At the HISS+SOC level, BaGe2 (space group P6/mmm) shows a volume of 27.9 Å³ per atom. In experiments on BaGe2 (I41/amd), the volume is 27.93 Å³/atom (diffraction).

According to LDA, a (0001) film of CrCo$_3$ (about 8 Å thick, with Fe for the outermost Co) (remark: doubtful) has a calculated band gap of 0.00 eV.

According to PET-OMat-S (machine-learned potential), α-BaCu$_2$Se$_2$ has an energy of formation of -0.88 eV per atom.

According to r2SCAN, NaCl-type neptunium monotelluride (110) (12.9 Å film) has a largest spin moment on one atom of 4.323 μB.